DFT results

compound & space group & system & method & remark & result & lab value \\
\hline
CrIrGa2 & Fm-3m & (110) surface, 4.3 Å film & DFT-r2SCAN & - & work function Φ 4.76 eV & - \\
monoclinic ordered Ga$_{0.6}$Al$_{0.4}$P$_{0.4}$As$_{0.6}$ & Cm & neutral Al antisite on the As site (Al$_{As}$) (next to 3 Al and 1 Ga), supercell size: 30 atoms, reference: pure elements & SevenNet-0 (machine-learned potential) & - & formation enthalpy 2.20 eV & - \\
rhombohedral Mg$_{2}$Fe$_{3}$P (magnesium iron phosphide) & R$\bar{3}$m & Ru substituting for Fe (Ru$_{Fe}$), 1-in-12 replacement & DFT-HSE06 & not the ground state; doubtful & substitution energy -1.50 eV & - \\
orthorhombic intermetallic Y$_{2}$AgAl$_{8}$ & Cmmm & - & DFT-r2SCAN & - & near-Fermi-level density of states (DOS, window half-width ≈ 0.4 eV) 0.322 states/eV per atom & - \\
hexagonal TiMo$_{3}$Se$_{8}$ (titanium molybdenum selenide) & P$\bar{6}$m2 & I substituting for Se (I$_{Se}$) (site 2 of 4), 1-in-24 replacement & HSE03 & - & near-Fermi-level density of states (DOS, window half-width ≈ 0.4 eV) 0.247 states/eV per atom & - \\
orthorhombic Ag2 Cd1 Se2 Si1 Te2 & Fmm2 & (110) slab, 9.1 Å thick layer & DFT (LDA) & - & valence band maximum below the vacuum level 5.40 eV & - \\
orthorhombic Ge1 Hf1 O8 Si2 & Immm & neutral vacancy on the Si sublattice (V$_{Si}$), supercell of 48 atoms & DD-RSH-CAM & doubtful & calculated largest energy gap near the Fermi level 1.897 eV; total magnetic moment per cell 4 μB & - \\
Mn2Ag2AlS6 & - & (010) film, about 10 Å thick (on the ordered crystal's own axes), with Te for the outermost S & DFT-PBEsol & - & mean nearest-neighbour distance 2.339 Å; separation of the outermost nuclei along the surface normal 9.607 Å; minimum distance d$_{min}$ from a substitution site to any atom in the rest of the slab 2.491 Å & - \\
tetragonal Ta$_{4}$CoSi (tantalum cobalt silicide) & I422 & - & DFT-PBEsol & - & formation energy -0.47 eV atom⁻¹ & - \\
HgZn7S4Te4 & P3m1 & As substituting for Te (site 4 of 4), 1 in 12 & DFT-PBEsol & doubtful & total magnetic moment per cell 0.190 μB; largest local spin magnetic moment μ$_{spin}$ 0.027 μB & - \\
tetragonal intermetallic Y$_{3}$ScAl$_{4}$ & P4/mmm & - & DFT-r2SCAN & - & formation energy -0.47 eV atom⁻¹ & - \\
trigonal Br6 Na1 Rb1 Te1 & P312 & (11$\bar{2}$0) slab, 14.7 Å thick layer & DFT-PBEsol & - & mean nearest-neighbour distance 2.769 Å; slab thickness between the outermost nuclei 13.15 Å; shortest interatomic distance 2.529 Å & - \\
ZrMoSi & Pnma & - & DFT-r2SCAN & - & lattice parameter along the a axis 6.986 Å; b lattice parameter 3.523 Å; lattice constant c 8.220 Å; crystal density 7.068 g/cm^3; mean nearest-neighbour distance 2.599 Å; shortest interatomic distance 2.523 Å & - \\
K2AuSb & Cmcm & neutral Sb vacancy, 32-atom cell & r2SCAN+D3(BJ)-ATM & - & total magnetic moment per cell 1 μB; largest local spin magnetic moment μ$_{spin}$ 0.041 μB & - \\
tetragonal ordered HgSn$_{0.5}$Si$_{0.5}$As$_{2}$ & I$\bar{4}$ & - & HISS & - & calculated direct gap E$_{g}$,dir 0.234 eV & - \\
tetragonal Si1 Te4 Tl2 Zn1 & I$\bar{4}$2m & (100) slab, 4.2 Å thick layer & DFT-HSE06 & - & EA 4.38 eV & - \\
V4W5 & C2/m & - & DFT-r2SCAN & - & shortest interatomic distance 2.650 Å & - \\
triclinic MgPb$_{6}$S$_{7}$ (magnesium lead sulfide) & P$\bar{1}$ & Sb substituting for S (Sb$_{S}$) (site 4 of 4), 1-in-14 replacement & DFT-r2SCAN & - & lattice parameter along the a axis 5.944 Å; b lattice parameter 7.229 Å; lattice constant c 9.358 Å; average distance from the dopant site to its 6 nearest neighbors 3.022 Å; atomic volume change ΔΩ/Ω$_{0}$ 1.388 % & - \\
CaRuCuSi$_{2}$ (calcium ruthenium copper silicide) & - & (100)-oriented film, approximately 8 Å thick, with Sr on the outermost Ca sites & DFT (LDA) & - & calculated bandgap energy 0.00 eV & - \\
tetragonal intermetallic LaGa$_{3}$Al & I4mm & - & DFT-PBEsol & - & atomic volume 20.2 A^3/atom & - \\
rhombohedral S5 Se1 Te1 Zn7 & R3m & neutral vacancy on the Zn sublattice (V$_{Zn}$) (site 6 of 7), supercell size: 42 atoms, reference: pure elements & PET-OMat-S (machine-learned potential) & - & formation enthalpy 3.24 eV & - \\
Co4P4Te3Se & Pc & - & WC & doubtful: it includes the strain energy of another functional's geometry & formation energy -0.35 eV atom⁻¹ & - \\
orthorhombic Ag2 Ba1 Ge1 S4 & I222 & (001) slab, 4.0 Å thick layer & DFT-r2SCAN & - & valence band maximum below the vacuum level 5.78 eV & - \\
orthorhombic S1 Sc3 Se2 & Immm & - & N12 & - & near-Fermi-level density of states (DOS, window half-width ≈ 0.2 eV) 0.568 states/eV per atom & - \\
orthorhombic Cd2 S1 Se2 Zn1 & Cmc2$_{1}$ & - & r2SCAN+D4 & - & formation energy -0.82 eV atom⁻¹ & - \\
GaS & R-3m & V substituting for S, 7.14% V & B1WC & doubtful & calculated largest energy gap near the Fermi level 0.970 eV & GaS (3-layer polytype, R-3m): band gap 2.55 eV (film, room-temperature photoluminescence) \\
tetragonal Zr$_{2}$MoSi$_{2}$ (zirconium molybdenum silicide) & P4/mbm & - & DFT-HSE06 & - & atomic volume 16.9 A^3/atom & - \\
orthorhombic B1 Ga3 N1 P3 & Amm2 & neutral vacancy on the Ga sublattice (V$_{Ga}$) (next to 1 N), supercell size: 32 atoms, reference: pure elements & r2SCAN+rVV10+SOC & doubtful: it includes the strain energy of another functional's geometry & formation enthalpy 3.76 eV & - \\
BaNiSnGe2 & I4mm & Ag substituting for Ni, 1 in 5 & PET-OMat-S (machine-learned potential) & - & substitution energy 0.24 eV & - \\
NbSi4C5 & I-4m2 & N substituting for C (site 2 of 3), 1 in 25 & DFT-r2SCAN & - & near-Fermi-level density of states (DOS, window half-width ≈ 0.4 eV) 0.309 states/eV per atom & - \\
cubic intermetallic Ba$_{2}$ZnIn & Fm$\bar{3}$m & (110) slab, 8.7 Å thick layer & DFT-r2SCAN & - & work function Φ 2.75 eV & - \\
Ca2Pt3NiGe4 & C222 & Sn substituting for Ge (site 2 of 3), 1 in 12 & DFT-r2SCAN & - & substitution energy 0.22 eV & - \\